DFT results

H10O8S in P-421c | r2SCAN+rVV10 | me* in the ab plane 0.53 m₀ | me* along c 0.57 m₀
InZnY in Imm2 | r2SCAN | closest Zn–In contact distance 2.71 Å | closest Y–Zn contact distance 3.01 Å
FeCrV2 in Fm-3m | r2SCAN + spin-orbit coupling | spin part of the magnetisation 0.13 T
Rh2BaAsP in Cmcm | r2SCAN | atomic volume 20.7 Å3/atom
C12H16Cl2CuN4O4 in P21/c | HSE06 | theoretical direct gap Eg^dir 4.24 eV
SnAlNb4C2 in P-6m2 | r2SCAN | atomic volume 15.2 Å3/atom
C6H6FeN3O2S in P-1 | r2SCAN+rVV10 | atomic volume 10.8 Å3/atom; vs experimental value: volume = 11.46 Å³/atom (273 K, diffraction)
In3Ni2Ti3 in P-62m | r2SCAN | optical dielectric constant (real part, 633 nm) -1.1 | imaginary part of the dielectric function at 633 nm 21
HfP4S12 in I41/a | r2SCAN | ⟨V_Bader⟩(Hf) 12.5 Å³ | ⟨V_Bader⟩(P) 10.6 Å³ | ⟨V_Bader⟩(S) 28.4 Å³
Cu2AsTe4 in P-42m | r2SCAN+rVV10 | modulus of rigidity 14.3 GPa | elastic modulus (E) 38.7 GPa | Poisson ratio (ν) 0.35 | density 6.13 g cm⁻³ | B 43.1 GPa | elastic anisotropy index Aᵁ 0.83
C16H13ClN2S in P-1 | r2SCAN + spin-orbit coupling | spin splitting of the valence band 0.00 meV | VB spin-splitting coefficient α 0.00 eV Å | conduction-band spin splitting Δc 0.00 meV | linear spin-splitting coefficient of the conduction band 0.00 eV Å
BiSnInSr in Pmmm | r2SCAN+rVV10 | E_f -0.47 eV/atom